Al2Si2S3O3 in P1; HSE06; computed band gap 3.53 eV
ZrSnSSe3 in Cm, monoclinic; rVV10; computed band gap 0.39 eV
Ga4AlN4Sb in R3m; HSE06; computed band gap 0.00 eV
CdSiN2 in I-42d, tetragonal; WC; computed band gap 1.78 eV
Fe2PdPtNi4B4 in Amm2; r2SCAN; computed band gap 0.00 eV
Cu3PSe4 in P-43m; SG4; computed band gap 0.00 eV [experiment: Cu3PSe4 (Pmn21): band gap 1.35 eV (optical band gap)]
GaZn5 in P-3m1, trigonal; r2SCAN; computed band gap 0.00 eV
ScTaO4 in C2/c, monoclinic; evGW0@r2SCAN; computed band gap 5.96 eV
Fe2CuPt in P4/mmm; BEEF-vdW; computed band gap 0.00 eV
KTaAs2 in I-42d, tetragonal; GW (G0W0 from PBEsol); computed band gap 1.17 eV
InGa2P3 in C2221; HSE06; computed band gap 2.12 eV
In2Ga2AlAs5 in I-4m2, tetragonal, -1.6% biaxial strain parallel to (001); WC; computed band gap 0.32 eV
TiPdNiSn in F-43m, cubic; M06-SX; computed band gap 0.00 eV
Sc2InAl2N5 in C2/m, monoclinic, +2% biaxial strain parallel to (001); HSE06; computed band gap 2.90 eV
2H delafossite CuAlO2, -4.5% [1-100] uniaxial strain, lateral dimensions fixed; DD-RSH-CAM; computed band gap 4.32 eV
SrZn5 in P6/mmm; r2SCAN-L; computed band gap 0.00 eV